1. ordered In0.75Ga0.25Se in P3m1, No. 156, chlorine incorporated on the selenium sublattice (site 1 of 4), substituted fraction x = 1/16: PBE+D3(BJ) lattice constant a 3.965 Å, lattice constant c 16.66 Å, mean distance from the doped site to its 3 nearest neighbours 2.741 Å, change in volume per atom -0.094 %
2. rock-salt BaO in Fm-3m, No. 225: DFT-PBEsol lattice constant a 5.533 Å, density 6.011 g/cm³, mean distance to the nearest neighbour 2.767 Å, shortest distance between two atoms 2.767 Å [measured: a = 5.534 Å (cubic), density = 5.992 g/cm³ (rock salt, 298 K, X-ray density)]
3. rutile SnO2 in P42/mnm: DFT-PBE lattice constant a 4.832 Å, lattice constant c 3.242 Å [measured: a = 4.72, c = 3.17 Å]
4. IrNiSi2 in Pmn21, No. 31, platinum incorporated on the nickel sublattice, dopant: Pt, 25%: DFT-PBE lattice constant a 3.492 Å, lattice constant b 5.322 Å, lattice constant c 5.978 Å, mean distance from the doped site to its 10 nearest neighbours 2.651 Å, change in volume per atom 2.575 %
5. ordered Ge0.5Si2.5N4 in Pm, No. 6: DFT-r2SCAN lattice constant a 7.659 Å, lattice constant b 2.933 Å, lattice constant c 7.685 Å
6. Ag2NiPd in Pmmm, No. 47: DFT-PBE lattice constant a 2.800 Å, lattice constant b 3.939 Å, lattice constant c 5.592 Å, density 10.25 g/cm³, mean distance to the nearest neighbour 2.744 Å, shortest distance between two atoms 2.706 Å
7. GdScSi2 in Amm2: DFT-PBE lattice constant a 3.772 Å, lattice constant b 4.172 Å, lattice constant c 10.34 Å, density 5.276 g/cm³, mean distance to the nearest neighbour 2.674 Å, shortest distance between two atoms 2.468 Å
8. Hf4CN in Cmmm, V substituting for Hf (next to 1 C and 2 N), 12.5% V: DFT-r2SCAN lattice constant a 7.348 Å, lattice constant b 7.590 Å, lattice constant c 3.249 Å, mean distance from the doped site to its 3 nearest neighbours 2.108 Å, change in volume per atom -3.960 %
9. Ba2Sb2Zn in C2/c, No. 15, mercury incorporated on the zinc sublattice, substituted fraction x = 1/6: DFT-PBEsol lattice constant a 9.975 Å, lattice constant b 14.07 Å, lattice constant c 6.960 Å, mean distance from the doped site to its 4 nearest neighbours 2.883 Å, change in volume per atom 1.130 %
10. karelianite (O3V2): DFT-PBEsol lattice constant a 4.773 Å, lattice constant c 14.21 Å, density 5.327 g/cm³, mean distance to the nearest neighbour 1.945 Å, shortest distance between two atoms 1.945 Å [measured: a = 4.952, c = 14.005 Å (corundum, 298 K), density = 4.87 g/cm³ (corundum, given as specific gravity)]
11. B20 FeSi, germanium incorporated on the silicon sublattice, substituted fraction x = 1/16: DFT-PBE lattice constant a 4.476 Å, mean distance from the doped site to its 13 nearest neighbours 2.598 Å, change in volume per atom 0.818 %
12. MoP4 in C2/c, No. 15: DFT-PBE lattice constant a 5.342 Å, lattice constant b 11.22 Å, lattice constant c 5.860 Å, density 4.444 g/cm³, mean distance to the nearest neighbour 2.255 Å, β of the conventional cell 110.7 ° [measured: a = 5.313, b = 11.159, c = 5.834 Å (single crystal, 293 K, single-crystal XRD, on the paper's own axes)]
13. As3NaZn4 in R-3m, No. 166: DFT-PBEsol lattice constant a 4.120 Å, lattice constant c 32.54 Å [measured: a = 4.169, c = 32.86 Å (200 K, diffraction)]
14. wurtzite GaP in P63mc, No. 186: DFT-PBE lattice constant a 3.881 Å, lattice constant c 6.396 Å [measured: GaP (P63mc): a = 3.839, c = 6.34 Å (nanostructure, powder X-ray diffraction)]
15. As2GaIn2Sb in P3m1, No. 156: DFT-PBE lattice constant a 4.382 Å, lattice constant c 10.79 Å, density 5.286 g/cm³, mean distance to the nearest neighbour 2.627 Å, shortest distance between two atoms 2.499 Å
16. AuGe2SbTe5 in P3m1, No. 156: DFT-PBEsol lattice constant a 4.187 Å, lattice constant c 15.64 Å, density 7.706 g/cm³, mean distance to the nearest neighbour 2.901 Å, shortest distance between two atoms 2.790 Å
17. Ca2HN in P-3m1, No. 164, carbon incorporated on the nitrogen sublattice, substituted fraction x = 1/9: DFT-PBE lattice constant a 3.535 Å, lattice constant c 6.153 Å, mean distance from the doped site to its 6 nearest neighbours 2.471 Å, change in volume per atom 1.433 %
18. LaPt2Si2 in Cmme, No. 67: DFT-PBEsol lattice constant a 6.019 Å, lattice constant b 6.052 Å, lattice constant c 9.825 Å
19. Cd3SSe2 in Cm, No. 8: DFT-PBEsol lattice constant a 22.07 Å, lattice constant b 4.247 Å, lattice constant c 6.929 Å
20. Pt2Se3Te3Zr in Cm, No. 8: rev-vdW-DF2 lattice constant a 13.74 Å, lattice constant b 3.832 Å, lattice constant c 8.630 Å, β of the conventional cell 102.1 °
21. HfMoO5 in Pm: DFT-PBE lattice constant a 3.965 Å, lattice constant b 3.796 Å, lattice constant c 6.562 Å, density 6.038 g/cm³, mean distance to the nearest neighbour 1.889 Å, mean distance from Mo to its 6 nearest neighbours 1.939 Å
22. S2Zr, bromine incorporated on the sulfur sublattice in a sheet, substituted fraction x = 1/24: DFT-PBEsol lattice constant a 3.628 Å, height between the outermost atoms 3.161 Å, mean distance from the doped site to its 3 nearest neighbours 2.829 Å, change in area per atom -0.265 %
23. BiK3O3 in P213, No. 198, arsenic incorporated on the bismuth sublattice, substituted fraction x = 1/4: DFT-PBEsol lattice constant a 8.314 Å, mean distance from the doped site to its 3 nearest neighbours 1.795 Å, change in volume per atom -1.506 %
24. CrF3 in R-3c: DFT-r2SCAN lattice constant a 4.895 Å, lattice constant c 13.30 Å [measured: a = 4.986, c = 13.214 Å (time-of-flight neutron powder diffraction)]